{"formula": "TiAg6Al5", "sg": "#65", "xc": "PET-OMat-S (machine-learned potential)", "bulk modulus [GPa]": 92}
{"formula": "beta-Si3N4", "sg": "P63/m", "case": "-0.8% uniaxial strain along [0001]", "xc": "PET-OMat-S (machine-learned potential)", "volume [Å³ per atom]": 10.6, "measured": "unstrained Si3N4 (P63/m): volume = 10.39 Å³/atom (200 K, diffraction)"}
{"formula": "Ag2GeS3", "sg": "#36", "case": "-1.2% uniaxial strain parallel to [010]", "xc": "DFT-PBEsol", "volume [Å³ per atom]": 21.6, "measured": "unstrained Ag2GeS3 (Cmc21): volume = 22.06 Å³/atom (diffraction)"}
{"formula": "trifluorosilane (SiHF3)", "sg": "#173", "case": "P = 8 GPa", "xc": "rVV10", "remark": "doubtful: two programs disagree under rVV10", "mean electron mass [electron masses]": 2.23}